compound, space group, case, expt., functional, remark, result
CdF2, -, "sheet, +2% biaxial strain in its plane", -, PBE, -, "energy relative to the unstrained cell 4.949 meV/atom; mean in-plane stress, positive in tension 1.136 N/m"
Sn₃S₅Se, P3m1, -, -, PET-OMat-S+D3(BJ) (machine-learned potential), -, shear modulus (Hill average) 18.77 GPa; Young's modulus (Hill average) 48.17 GPa; elastic constant C11 124.7 GPa; elastic constant C12 37.88 GPa; elastic constant C13 18.69 GPa; elastic constant C33 27.72 GPa
Zr3TiO8, I-42m, -, -, r2SCAN, -, mean electron mass 2.74 m_e
W3MoO12, Pmm2, -1.5% uniaxial strain along [010], -, PBE, doubtful: it includes the strain energy of another functional's geometry, energy relative to the unstrained cell 4.556 meV/atom
FeOCl-type zirconium nitride bromide, -, on the lattice of ZrNI, -, LDA (VWN), -, theoretical smallest direct gap 1.680 eV
B2 CoFe, -, -, "ordered moment 3 μB (B2, for Fe, ordered alloy, approximate value, polarised neutron diffraction)", revTPSS, -, density of states within about 0.2 eV of the Fermi level 0.624 states/eV per atom; spin polarisation near the Fermi level -53.55 %; largest spin moment on one atom 2.768 μB
TiNbAlC, P-6m2, -0.8% biaxial strain in the (0001) plane, -, rev-vdW-DF2, -, "density of states within about 0.2 eV of the Fermi level 0.329 states/eV per atom; energy relative to the unstrained cell 1.973 meV/atom; mean in-plane stress, positive in tension -2.874 GPa"
ordered Zn₂Ge₀.₅Si₀.₅O₄, I-4, "+2% uniaxial strain along [110], other dimensions held", -, HSE03, -, theoretical smallest direct gap 3.814 eV
Ni2SiO4, Fd-3m, -2.4% biaxial strain in the (111) plane, "Ni2SiO4 (spinel, Fd-3m): a = 8.02 Å (high-pressure form); unstrained Ni2SiO4 (spinel, Fd-3m): density 5.35 g/cm³ (298 K, X-ray)", PBEsol, -, lattice constant a 7.962 Å; density 5.523 g/cm³; mean distance to the nearest neighbour 1.760 Å; shortest distance from Si to its first shell of neighbours 1.656 Å; longest distance from Si to its first shell of neighbours 1.659 Å; strain normal to the (111) plane 2.481 %
Al₂Cu, P-3m1, +1% uniaxial strain along [1-100], -, PET-MAD-S 1.6 (machine-learned potential), without LO-TO splitting, top optical phonon 350 cm-1
cubic CsO₄Cl, F-43m, -, volume 21.01 Å³/atom (diffraction), PBE, -, volume 22.0 Å³/atom
ordered Ge₀.₅Si₀.₅O₂, P2₁/c, "+2.25% uniaxial strain along [001], other dimensions held", -, r2SCAN, -, "hole mass (harmonic mean over directions) 1.318 m_e; energy relative to the unstrained cell 5.843 meV/atom; uniaxial stress, positive in tension 10.37 GPa"